Computed values

DFT (r2SCAN) predicts that a (101) film of Sr2Ag2In (about 9 Å thick (on the ordered crystal's own axes), with Ca for the outermost Sr) has a workfunction of 2.9 eV.
DFT (PBEsol) predicts that a substitutional Al impurity at the Fe site (site 6 of 6) in CoFe<sub>11</sub> in P-6m2, hexagonal (doped with 9.09% aluminum) has an electronic density of states near the Fermi level (within about 0.4 eV) of 1.256 states/eV per atom, a degree of spin polarisation around E<sub>F</sub> of 0.38 %, a total magnetization of the cell of 0.637 Bohr magnetons and a maximum local spin moment of 0.546 Bohr magnetons.
hybrid DFT (HSE06) gives ZnPdSr in Pnma, orthorhombic a calculated electronic band gap of 0.0 eV.
DFT (PBEsol) gives a (101)-oriented surface of Tl<sub>2</sub>SeBr<sub>6</sub> in I4/m, tetragonal (17.7 Å thick layer) an ionisation energy of 6.4 eV.
B3PW91 gives a neutral O-site vacancy (4-fold site) in Cu<sub>2</sub>Sc<sub>2</sub>Sr<sub>3</sub>O<sub>5</sub>Se<sub>2</sub> in I4/mmm, tetragonal (cell size N<sub>atoms</sub> = 28) a calculated max. energy gap near E<sub>F</sub> of 1.511 eV and a calculated energy gap between occupied and unoccupied states of 1.511 eV. In experiments on undoped Cu2Sc2Sr3O5Se2 (I4/mmm), the band gap is 2.9 eV.
DFT (r2SCAN) predicts that Ga<sub>4</sub>ZnAu<sub>3</sub>La<sub>2</sub> in P-4m2, tetragonal has an electronic density of states near the Fermi level (within about 0.4 eV) of 0.423 states/eV per atom.
DFT (r2SCAN) predicts that a neutral Mg-on-Hf antisite in MgY2HfO6 in R3 (40-atom cell, from the pure elements) (remark: doubtful) has a defect formation energy of 8.1 eV.
DFT (PBEsol) predicts that a neutral Hg-on-Cd antisite in CdHgZn2S4 in I-4 (32-atom cell, from the pure elements) has a defect formation energy of 0.9 eV.